InGaAl2N3P [Pm]; OFR2; mean atomic volume: 13.9 Å3/atom
trigonal BaSrCa2O2S2 [P3m1]; DFT (r2SCAN); mean atomic volume: 24.6 Å3/atom
tetragonal MgIr2Ga [P4/mmm]; DFT-LDA; mean atomic volume: 13.8 Å3/atom
BiSb3O6 [Pc]; DFT (r2SCAN); mean atomic volume: 17.4 Å3/atom
cubic LaSc3S4 [Pm-3m], +0.75% biaxial strain parallel to (001); DFT (r2SCAN); mean atomic volume: 20.4 Å3/atom
TiMo [Fd-3m]; PBEsol+SOC; mean atomic volume: 15.5 Å3/atom
triclinic MgHg3Zn2S2Se4 [P1]; DFT (r2SCAN); mean atomic volume: 25.3 Å3/atom
trigonal CaMg2Al6C6 [P-31m]; PET-MAD-S 1.6 (machine-learned potential); mean atomic volume: 12.0 Å3/atom
tetragonal Er2ScInO [P4/mmm]; SevenNet-l3i5 (machine-learned potential); mean atomic volume: 20.3 Å3/atom
tetragonal LiAlS2 [P-4m2]; PBEsol+D3(BJ); mean atomic volume: 18.8 Å3/atom
bcc K, +2% biaxial strain parallel to (001); DFT-LDA; mean atomic volume: 59.4 Å3/atom [observed: unstrained K (Im-3m): volume = 71.77 Å³/atom (66 K, diffraction)]
Sc3CoIn2 [P4/mmm], -1.2% biaxial strain in the (110) plane; hybrid DFT (HSE06); mean atomic volume: 20.1 Å3/atom